According to r²SCAN, the (11-21) surface of NbV7S14 in P-3 has a surface energy of 0.5 J/m².
According to r²SCAN, trigonal V4C2H in P-3m1 (face: (1 0 4)) has a mean surface energy of the equilibrium shape of 1.56 J/m², a share of the equilibrium shape on its main form of face of 53 %, a flatness of the equilibrium shape of 2.67, an elongation of the equilibrium shape of 1, a sphericity of the equilibrium shape of 0.73 and a formation energy of a 5 nm particle of -0.367 eV per atom.
According to HSE06, tetragonal Cr2Mg3F12 in P-421m has a computed least direct gap of 5.31 eV.
At the r²SCAN level, tetragonal Al5Au2Mn9 in P4mm shows a net moment of 0.6 μB per atom.
At the RPBE level, a cubic Pd13Te3(110) slab in Fd-3m (remark: on the Pd4Te side of (110), next to Pd) shows a barrier to splitting gaseous CH4 in RPBE of 1.00 eV, a transition-state energy for splitting CH4 in RPBE of 1.00 eV and an energy of CH4's fragments side by side in RPBE of 0.68 eV.
According to r²SCAN, tetragonal ScCa2O3 in I4/mmm has a net moment of 0.0 μB per atom.
According to HSE06, tetragonal Pd2La2O5 in P42/m has a volume of 14 Å³ per atom. In the lab, Pd2La2O5 (P42/m) shows a volume of 14.05 Å³/atom (diffraction).
According to r2SCAN0, triclinic CrCa7Sr8O16 in P-1 has a computed least direct gap of 4.13 eV, a density of 4.42 g/cm³ and an energy above competing phases of 85 meV/atom.
According to r²SCAN, rhombohedral TaHfN3 in R-3 has a volume of 12 Å³ per atom.
According to r²SCAN, Li15Hf8N16 in P3m1 has a volume of 10 Å³ per atom.
At the r2SCAN+rVV10 level, an orthorhombic InTe3(041) slab in Cmcm shows a work function of 5.3 eV.
At the r²SCAN level, orthorhombic AlAgMg in Cmcm shows a density of 4.89 g/cm³, an energy above competing phases of -11 meV/atom, a cohesive energy of 2.88 eV/atom and a states at Fermi level of 0.21 per eV per atom.
At the r2SCAN+rVV10 level, orthorhombic InZnSbTe in Pmn21 shows a shear modulus of 22 GPa and a Young's modulus of 58 GPa.
At the r²SCAN level, orthorhombic BeCN2 in Pnma shows a net moment of 0.0 μB per atom.
At the r²SCAN level, a tetragonal AlZr2Sc(100) slab in I4/mmm shows a work function of 3.6 eV.
At the r²SCAN level, tetragonal GaAg2O4 in I41/amd shows a volume of 13 Å³ per atom.
At the r2SCAN+rVV10 level, As2S3 in Pmn21 shows a bulk modulus of 18 GPa. When As2S3 (amorphous) is measured, the bulk modulus is 13 GPa.
According to r²SCAN, orthorhombic Ba2PN3 in Cmcm has a computed band gap of 1.9 eV.
At the RPBE level, the (100) surface plane of michenerite (PdBiTe) (slab: large) shows an adsorption energy of H by RPBE of 0.32 eV, an adsorption energy of CO by RPBE of -0.35 eV and an adsorption energy of H less that of CO by RPBE of 0.66 eV.
At the r²SCAN level, orthorhombic Ga3RbO5 in Pna21 shows a bulk modulus of 79 GPa.
At the r2SCAN+rVV10 level, tetragonal ordered Na0.75Li0.25BaTeF in P-42m shows a shear modulus of 20 GPa and a Young's modulus of 50 GPa.
At the r²SCAN level, CaGe in I41/amd shows a surface energy of the lowest termination of the easiest face of 0.51 J/m² and a work function of the lowest termination of the easiest face of 2.14 eV.
At the RPBE level, a tetragonal Co2PrP2(001) slab in I4/mmm shows an adsorption energy of H by RPBE of -0.48 eV, an adsorption energy of N by RPBE of -0.36 eV and an adsorption energy of H less that of N by RPBE of -0.13 eV.
At the r²SCAN level, a monoclinic Ga23Si2As12P11(102) slab in Cm shows a surface energy of 0.8 J/m².
At the r2SCAN+rVV10 level, a trigonal Al3ScTe6(2-1-11) slab in P-31c shows a surface energy of 0.4 J/m².
According to r2SCAN+rVV10, rhombohedral Hg7MoAs7P6 in R3 has an energy of formation of 0.1 eV per atom.
At the r²SCAN level, cubic Cs3Ge8Si15 in Pm-3n shows a volume of 22 Å³ per atom.
According to r2SCANh, Na15W4O20 in P-1 (remark: the magnetic order is undecided) has a net moment of 0.0 μB per atom.
According to r2SCAN+rVV10, rhombohedral Bi4Ti3Cs in R-3m has a volume of 28 Å³ per atom.
At the r²SCAN level, the (0001) surface of ScHBr2 in P63/mmc shows a surface energy of 0.0 J/m².
At the r²SCAN level, rhombohedral NiMgGe3O8 in R-3m shows a net moment of 0.0 μB per atom.
At the r²SCAN level, hexagonal OsW2N in P-6m2 shows a net moment of 0.0 μB per atom.